DFT results

LuSbO4 in I41/a, No. 88 by BEEF-vdW → formation energy -2.37 eV/atom
berndtite (tin(IV) sulfide) in P-3m1, No. 164 by PBEsol+D3(BJ) (remark: doubtful: it includes the strain energy of another functional's geometry) → formation energy -0.60 eV/atom [expt.: formation enthalpy -153.6 kJ/mol (298 K)]
B3 hafnium mononitride by MACE-MPA-0 (machine-learned potential) → formation energy -1.52 eV/atom [expt.: HfN (B1, Fm-3m): formation enthalpy -88.2 kcal/mol, or -1.91 eV/atom (298 K)]
Zr2Co2Sn in P4/mbm, No. 127 by TPSS (remark: doubtful: it includes the strain energy of another functional's geometry) → formation energy -0.46 eV/atom
ordered Cd0.5Zn0.5Te in Aem2, No. 39 by DFT-HSE06 → formation energy -0.59 eV/atom
Al8N3As4Sb in P3m1 by DFT-PBEsol → formation energy -0.36 eV/atom
Ir4Co5Ni in P-6m2, No. 187 by MS-B86bl (remark: doubtful: it includes the strain energy of another functional's geometry) → formation energy 0.07 eV/atom
Na3Cl2Br in P-3m1, No. 164 by PBEsol+D3 → formation energy -2.03 eV/atom
LaMgGa in P63/mmc, No. 194 by r2SCAN+D3(BJ) → formation energy -0.48 eV/atom
MnFeCoPt in I-4m2, No. 119 by RPA@PBEsol (remark: not the ground state; doubtful: it includes the strain energy of another functional's geometry) → formation energy -0.03 eV/atom
Sc2CoSnGe in C2/m by DFT-r2SCAN → formation energy -0.63 eV/atom
ZnAl2GeO6 in P-6m2 by MS2 (remark: doubtful: it includes the strain energy of another functional's geometry) → formation energy -2.09 eV/atom
HZnOF in Pmn21, No. 31 by r2SCAN-L (remark: doubtful: it includes the strain energy of another functional's geometry) → formation energy -1.73 eV/atom
TiNbSe in P4/nmm, No. 129 by TPSS (remark: doubtful: it includes the strain energy of another functional's geometry) → formation energy -0.79 eV/atom
Mg4Nb2O9 in P3, No. 143 by DFT-HSE06 → formation energy -2.79 eV/atom [expt.: Mg4Nb2O9 (P-3c1): formation enthalpy -4424 kJ/mol (powder, DSC heat of reaction of MgO with Nb2O5)]
ordered Sc0.5In0.5BN2 in P4/mmm, No. 123 by WC (remark: doubtful: it includes the strain energy of another functional's geometry) → formation energy 0.34 eV/atom
Ti2TaCo in I4/mmm, No. 139 by DFT-PBEsol → formation energy -0.16 eV/atom
TaAsP in P2/c, No. 13 by TPSS (remark: doubtful: it includes the strain energy of another functional's geometry) → formation energy -0.58 eV/atom
chalcopyrite CuBSe2 by AM05 → formation energy -0.12 eV/atom
Ca2SF2 in P-3m1, No. 164 by SevenNet-l3i5 (machine-learned potential) → formation energy -3.21 eV/atom
TaRh in Pnma by DFT-PBEsol → formation energy -0.43 eV/atom
CrFe2Ni5 in I4/mmm, No. 139 by DFT-r2SCAN (remark: doubtful: it relaxed to a cell whose proportions differ from the given one's by over 8%) → formation energy 0.03 eV/atom
Mg4FeSTe4 in I-4, No. 82 by mBEEF (remark: doubtful: it includes the strain energy of another functional's geometry) → formation energy -0.90 eV/atom
CoRuAg16 in C2/m, No. 12 by DFT-r2SCAN (remark: doubtful: it includes the strain energy of another functional's geometry) → formation energy 0.18 eV/atom